Simulation summary

At the r2SCAN level, ordered In0.5Al0.5N (space group Pna2_1) shows an electron-phonon contribution to the band gap temperature coefficient at 300 K (fixed lattice) of -0.34 meV/K, a constant-volume zero-point band-gap renormalisation of -208 meV and a phonon-induced band gap shift at 300 K (fixed lattice, including zero-point motion) of -263 meV.

At the r2SCAN level, ordered GaAs0.75P0.25 (space group P-43m) shows a lattice dilation term of the bandgap temperature coefficient at 300 K of -0.13 meV/K, a band gap shift due to zero-point lattice expansion of -33 meV and an implicit (lattice dilation) shift of Eg at 300 K from its static-lattice value of -52 meV.

According to r2SCAN, LiNbO3-type lithium tantalate has a bandgap temperature coefficient dE_g/dT at 300 K of -0.91 meV/K, a zero-point motion correction to the bandgap of -626 meV, a ΔEg at 300 K relative to the static-lattice gap of -779 meV, a temperature-induced bandgap shift from 0 K to 300 K of -153 meV and a mean optical dielectric constant of 4.60. When it is measured, the electronic permittivity is 4.73 (single crystal, at 500 nm, in the basal plane, square of index near 500 nm, not long-wavelength limit).

According to r2SCAN, calcium scandate (CaSc2O4) (space group Pnma) has a lattice dilation term of the bandgap temperature coefficient at 300 K of 0.00 meV/K, a band gap shift due to zero-point lattice expansion of 0.00 meV and an implicit (lattice dilation) shift of Eg at 300 K from its static-lattice value of 0.00 meV.

At the r2SCAN level, ordered AgIn0.5Al0.5Te2 (space group I-4) shows an electron-phonon contribution to the band gap temperature coefficient at 300 K (fixed lattice) of -0.18 meV/K, a constant-volume zero-point band-gap renormalisation of -29 meV and a phonon-induced band gap shift at 300 K (fixed lattice, including zero-point motion) of -67 meV.

At the r2SCAN level, ordered Hf0.5Zr0.5O2 (space group P-4m2) shows an electron-phonon contribution to the band gap temperature coefficient at 300 K (fixed lattice) of -0.45 meV/K, a constant-volume zero-point band-gap renormalisation of -435 meV and a phonon-induced band gap shift at 300 K (fixed lattice, including zero-point motion) of -498 meV.

At the r2SCAN level, wurtzite-stannite CZTS shows a bandgap temperature coefficient dE_g/dT at 300 K of -0.22 meV/K, a zero-point motion correction to the bandgap of -68 meV, a ΔEg at 300 K relative to the static-lattice gap of -103 meV, a temperature-induced bandgap shift from 0 K to 300 K of -35 meV and a mean optical dielectric constant of 8.80. As measured, Cu2ZnSnS4 (I-4) has an electronic permittivity of 7.2 (room-temperature ellipsometry).

According to r2SCAN, Zr3GeO8 (space group I-42m) has a bandgap temperature coefficient dE_g/dT at 300 K of -0.75 meV/K, a zero-point motion correction to the bandgap of -524 meV, a ΔEg at 300 K relative to the static-lattice gap of -640 meV, a temperature-induced bandgap shift from 0 K to 300 K of -116 meV and a mean optical dielectric constant of 4.80.

At the r2SCAN level, Zn8Se7S (space group F-43m) shows a lattice dilation term of the bandgap temperature coefficient at 300 K of -0.09 meV/K, a band gap shift due to zero-point lattice expansion of -18 meV and an implicit (lattice dilation) shift of Eg at 300 K from its static-lattice value of -32 meV.

At the r2SCAN level, 2H-silicon carbide (space group P6_3mc) shows a bandgap temperature coefficient dE_g/dT at 300 K of -0.20 meV/K, a zero-point motion correction to the bandgap of -190 meV, a ΔEg at 300 K relative to the static-lattice gap of -219 meV, a temperature-induced bandgap shift from 0 K to 300 K of -29 meV and a mean optical dielectric constant of 6.60. As measured, SiC (P63mc) has an electronic permittivity of 6.51 (2H, in the basal plane).

At the r2SCAN level, schafarzikite-type MgSb2O4 shows a lattice dilation term of the bandgap temperature coefficient at 300 K of 0.06 meV/K, a band gap shift due to zero-point lattice expansion of 23 meV and an implicit (lattice dilation) shift of Eg at 300 K from its static-lattice value of 32 meV.

At the r2SCAN level, Ba5SrO6 (space group C2/m) shows an electron-phonon contribution to the band gap temperature coefficient at 300 K (fixed lattice) of -0.21 meV/K, a constant-volume zero-point band-gap renormalisation of -320 meV and a phonon-induced band gap shift at 300 K (fixed lattice, including zero-point motion) of -325 meV.

According to r2SCAN, B6As (space group R-3m) has an electron-phonon contribution to the band gap temperature coefficient at 300 K (fixed lattice) of -0.22 meV/K, a constant-volume zero-point band-gap renormalisation of -153 meV and a phonon-induced band gap shift at 300 K (fixed lattice, including zero-point motion) of -182 meV.

According to r2SCAN, monoclinic cobalt diarsenide (remark: By 300 K the gap moves by over half of itself, which is too much for a theory of second order) has a lattice dilation term of the bandgap temperature coefficient at 300 K of -0.08 meV/K, a band gap shift due to zero-point lattice expansion of -14 meV and an implicit (lattice dilation) shift of Eg at 300 K from its static-lattice value of -30 meV.

According to r2SCAN, MgZn2S3 (space group Cmc21) has a lattice dilation term of the bandgap temperature coefficient at 300 K of -0.09 meV/K, a band gap shift due to zero-point lattice expansion of -28 meV and an implicit (lattice dilation) shift of Eg at 300 K from its static-lattice value of -41 meV.

At the r2SCAN level, ordered GeTe0.75Se0.25 (space group R3m) shows a lattice dilation term of the bandgap temperature coefficient at 300 K of -0.02 meV/K, a band gap shift due to zero-point lattice expansion of -4 meV and an implicit (lattice dilation) shift of Eg at 300 K from its static-lattice value of -7 meV.

According to r2SCAN, silver zinc tin sulfide (Ag2ZnSnS4) (space group I-42m) has an electron-phonon contribution to the band gap temperature coefficient at 300 K (fixed lattice) of -0.02 meV/K, a constant-volume zero-point band-gap renormalisation of -66 meV and a phonon-induced band gap shift at 300 K (fixed lattice, including zero-point motion) of -47 meV.

At the r2SCAN level, rock-salt scandium nitride shows a lattice dilation term of the bandgap temperature coefficient at 300 K of 0.04 meV/K, a band gap shift due to zero-point lattice expansion of 14 meV and an implicit (lattice dilation) shift of Eg at 300 K from its static-lattice value of 20 meV.

According to r2SCAN, CuAu-type In0.5Ga0.5P has a bandgap temperature coefficient dE_g/dT at 300 K of -0.38 meV/K, a zero-point motion correction to the bandgap of -79 meV, a ΔEg at 300 K relative to the static-lattice gap of -151 meV, a temperature-induced bandgap shift from 0 K to 300 K of -72 meV and a mean optical dielectric constant of 9.70.

At the r2SCAN level, CuAu-ordered GaSb0.5As0.5 (space group P-4m2) shows a lattice dilation term of the bandgap temperature coefficient at 300 K of -0.12 meV/K, a band gap shift due to zero-point lattice expansion of -20 meV and an implicit (lattice dilation) shift of Eg at 300 K from its static-lattice value of -42 meV.

According to r2SCAN, Mg3WN4 (space group Pmn2_1) has a bandgap temperature coefficient dE_g/dT at 300 K of -0.66 meV/K, a zero-point motion correction to the bandgap of -460 meV, a ΔEg at 300 K relative to the static-lattice gap of -572 meV, a temperature-induced bandgap shift from 0 K to 300 K of -112 meV and a mean optical dielectric constant of 4.60.

At the r2SCAN level, Cu2BeSnS4 (space group I-42m) shows a bandgap temperature coefficient dE_g/dT at 300 K of -0.16 meV/K, a zero-point motion correction to the bandgap of -73 meV, a ΔEg at 300 K relative to the static-lattice gap of -92 meV, a temperature-induced bandgap shift from 0 K to 300 K of -19 meV and a mean optical dielectric constant of 8.90.

According to r2SCAN, ordered Mg0.25Cd0.75Te (space group P-43m) has a lattice dilation term of the bandgap temperature coefficient at 300 K of -0.04 meV/K, a band gap shift due to zero-point lattice expansion of -12 meV and an implicit (lattice dilation) shift of Eg at 300 K from its static-lattice value of -15 meV.

According to r2SCAN, MgCdSe2 (space group R3m) has a lattice dilation term of the bandgap temperature coefficient at 300 K of -0.03 meV/K, a band gap shift due to zero-point lattice expansion of -12 meV and an implicit (lattice dilation) shift of Eg at 300 K from its static-lattice value of -14 meV.

At the r2SCAN level, Sr3YIrO6 (space group R-3c) shows an electron-phonon contribution to the band gap temperature coefficient at 300 K (fixed lattice) of -0.97 meV/K, a constant-volume zero-point band-gap renormalisation of -547 meV and a phonon-induced band gap shift at 300 K (fixed lattice, including zero-point motion) of -692 meV.

At the r2SCAN level, calcium fluoride (CaF2) (space group Fm-3m) shows a bandgap temperature coefficient dE_g/dT at 300 K of -1.63 meV/K, a zero-point motion correction to the bandgap of -794 meV, a ΔEg at 300 K relative to the static-lattice gap of -1047 meV, a temperature-induced bandgap shift from 0 K to 300 K of -253 meV and a mean optical dielectric constant of 2.20. Measurements on it find an electronic permittivity of 2.04.

At the r2SCAN level, β-Zr2N2S shows an electron-phonon contribution to the band gap temperature coefficient at 300 K (fixed lattice) of -0.04 meV/K, a constant-volume zero-point band-gap renormalisation of -101 meV and a phonon-induced band gap shift at 300 K (fixed lattice, including zero-point motion) of -102 meV.

According to r2SCAN, Mg2CdSeS2 (space group Cmc2_1) has an electron-phonon contribution to the band gap temperature coefficient at 300 K (fixed lattice) of -0.86 meV/K, a constant-volume zero-point band-gap renormalisation of -155 meV and a phonon-induced band gap shift at 300 K (fixed lattice, including zero-point motion) of -333 meV.

According to r2SCAN, HfO2 (space group Pca21) has a bandgap temperature coefficient dE_g/dT at 300 K of -0.74 meV/K, a zero-point motion correction to the bandgap of -525 meV, a ΔEg at 300 K relative to the static-lattice gap of -642 meV, a temperature-induced bandgap shift from 0 K to 300 K of -117 meV and a mean optical dielectric constant of 4.70. As measured, HfO2 (phase not stated) has an electronic permittivity of 4 (refractive index squared).

According to r2SCAN, pyrite-type SiN2 has an electron-phonon contribution to the band gap temperature coefficient at 300 K (fixed lattice) of -0.34 meV/K, a constant-volume zero-point band-gap renormalisation of -671 meV and a phonon-induced band gap shift at 300 K (fixed lattice, including zero-point motion) of -702 meV.

At the r2SCAN level, AgInTeSe (space group Cc) shows an electron-phonon contribution to the band gap temperature coefficient at 300 K (fixed lattice) of 0.01 meV/K, a constant-volume zero-point band-gap renormalisation of -21 meV and a phonon-induced band gap shift at 300 K (fixed lattice, including zero-point motion) of -11 meV.

According to r2SCAN, Ca5Al2Sb6 (space group Pbam) has a lattice dilation term of the bandgap temperature coefficient at 300 K of 0.03 meV/K, a band gap shift due to zero-point lattice expansion of 5 meV and an implicit (lattice dilation) shift of Eg at 300 K from its static-lattice value of 13 meV.